Crystal  Space group  System  Functional  Remark  Result  lab value
HfWO4  P4/mmm, no. 123  -  DFT (PBEsol)  -  density of states N(E) averaged over approximately EF ± 0.2 eV 0.702 states/eV per atom  -
HfSTe  -  two-dimensional (2D) nanosheet, with +2% equibiaxial strain applied in the sheet plane  DFT (PBEsol)  doubtful  EA 4.65 eV  -
Janus PtSSe  P3m1  -  PBE+D3(BJ)  -  V/N 18.4 A^3/atom  -
brezinaite (Cr3S4)  C2/m, no. 12  (0 0 1) surface, 16.2 Å thick film  DFT (PBEsol)  doubtful: it includes the strain energy of another functional's geometry  surface formation energy 1.21 J m⁻²  -
rock-salt lutetium bismuthide  Fm-3m, no. 225  -  MACE-MPA-0 (machine-learned potential)  -  V/N 29.9 A^3/atom  -
Ge11AsSi4  Cm, no. 8  middle impurity pair  DFT (PBEsol)  doubtful  pair interaction energy E_int (negative values indicate attraction) 0.032 eV  -
ScInAl2N4  Pm, no. 6  C dopant on a N site (next to 3 Al and 1 In), 1/16 substitution  DFT (PBE)  -  substitution energy 3.71 eV  -
GaVC2  R3m, no. 160  neutral antisite vanadium on the Ga sublattice, 28 atoms per supercell, pure elements as reference  DFT (LDA)  doubtful: it includes the strain energy of another functional's geometry  ΔEf -0.59 eV  -
beta-quartz beryllium fluoride  -  B dopant on a Be site, 1/9 substitution  DFT (r2SCAN)  -  cell length a 4.865 angstrom; unit-cell parameter c 5.332 angstrom; average bond length at the dopant site (4 nearest neighbors) 1.414 angstrom; atomic volume change ΔΩ/Ω0 -0.225 %  -
Cd2ZnS2Se  Imm2, no. 44  (0 1 0) surface, 12.1 Å thick film  HSE06@PBE  -  calculated minimum direct band gap 2.404 eV  -
indium (In)  P63/mmc, no. 194  Sn at a substitutional site (site 2 of 2), 6.25% Sn doping  DFT (PBE)  -  density of states N(E) averaged over approximately EF ± 0.4 eV 0.463 states/eV per atom  -
CsKNa2Se2  P-4m2, no. 115  -  DFT (r2SCAN)  -  frequency of the highest optical mode at Γ in the computed cell 162.3 cm⁻¹  -
Ti3GeO8  P3m1, no. 156  -  HSEsol  doubtful: it includes the strain energy of another functional's geometry  TiO2–GeO2 mixing energy (P63/mmc endmembers as reference) -25.71 meV/atom  -
BeZnO2  I-42d, no. 122  (1 1 0) surface, 9.0 Å thick film  DFT (PBEsol)  -  VBM depth below vacuum 6.39 eV  -
α-NiS  P63/mmc  (10-10) surface, 11.9 Å film  DFT (r2SCAN)  -  WF 5.51 eV  -
chalcopyrite copper indium diselenide  I-42d, no. 122  (1 1 0) surface, 6.2 Å thick film  DFT (PBE)  -  VBM depth below vacuum 5.17 eV  CuInSe2 (I-42d): ionisation energy 5.65 eV (single crystal, (011) face, photoelectron spectroscopy)
silver indium telluride (AgInTe2)  R-3m, no. 166  (11-20) surface, 4.2 Å thick film  DFT (PBEsol)  -  VBM depth below vacuum 5.37 eV  -
NbWS4  P-6m2  Sb substituting for Nb, 1 in 4  PET-OMat-S (machine-learned potential)  doubtful: it includes the strain energy of another functional's geometry  substitution energy 4.85 eV  -
B2 HfCo  Pm-3m  (110) surface, 6.7 Å film  PW91  -  density of states N(E) averaged over approximately EF ± 0.2 eV 0.707 states/eV per atom; maximum local spin moment 0.006 μB  -
ordered Sc0.6Al0.4N  Immm, no. 71  -  DFT (LDA)  -  hole conductivity effective mass (directional harmonic mean) 0.396 m0  -
ordered RbBr0.5I0.5  P4/mmm, no. 123  neutral antisite Br on the I sublattice, 32 atoms per supercell, pure elements as reference  PET-OMat-S (machine-learned potential)  -  ΔEf -0.56 eV  -
CoNi3Ge2Si2  Pm, no. 6  -  PET-OMat-S (machine-learned potential)  -  bulk modulus 157 GPa  -
fully lithiated graphite (LiC6)  -  (10-10) surface, 7.5 Å thick film  DFT (r2SCAN)  -  WF 5.74 eV  -
Ga2AlN3  P63mc, no. 186  neutral Ga-site vacancy (site 2 of 2), 36 atoms per supercell  DFT (PBE)  -  avg. 1NN radial relaxation around the defect (+ outward, − inward) 0.222 angstrom; maximum change in position of a host atom 0.238 angstrom  -
ordered Sr0.5Ca0.5O  P-6m2, no. 187  (11-20) surface, 3.4 Å thick film  DFT (PBEsol)  -  mean NN distance 2.229 angstrom; z_max − z_min of the slab's atomic positions 1.934 angstrom; smallest interatomic separation 2.195 angstrom  -
MgCd2ZnO4  P3m1, no. 156  Li dopant on a Cd site (site 1 of 2), 1/8 substitution  DFT (PBE)  -  cell length a 3.403 angstrom; unit-cell parameter c 11.30 angstrom; average bond length at the dopant site (4 nearest neighbors) 2.027 angstrom; atomic volume change ΔΩ/Ω0 -2.901 %  -
NbWSi4  C2/m, no. 12  (1 0 0) surface, 12.0 Å thick film  DFT (PBEsol)  -  surface formation energy 2.38 J m⁻²  -
ordered Ga0.5Al0.5As  P3m1, no. 156  neutral Al-site vacancy (site 2 of 3), 48 atoms per supercell  DFT (r2SCAN)  doubtful: the moment doesn't fit the electron count, so bands are partly filled on this k-mesh  net spin magnetization integrated over the cell 1.163 μB; maximum local spin moment 0.225 μB  -
ZrPtS2Se2  Pm, no. 6  two-dimensional (2D) nanosheet, number of layers: 1  rev-vdW-DF2  doubtful  VBM depth below vacuum 5.56 eV  -
zinc-blende germanium carbide  -  -  GFN1-xTB (tight binding)  -  frequency of the highest optical mode at Γ in the computed cell 665.0 cm⁻¹; mixing energy relative to C and Ge in the Fd-3m structure 1050 meV/atom  -
boron antimonide (BSb)  -  Al dopant on a B site in a sheet, 1/16 substitution  HSEsol  doubtful: the step to a band edge, which was taken from another method's bands, may not hold here  EA 3.95 eV  -
CaBe2AsP  C2/m, no. 12  -  PBE+D3  -  V/N 16.4 A^3/atom  -